K3(B12H12)I (R-3m): theory against experiment

Volume: calculated: DFT (r2SCAN) 11.99 Å³/atom | measured: 12.19 Å³/atom (diffraction)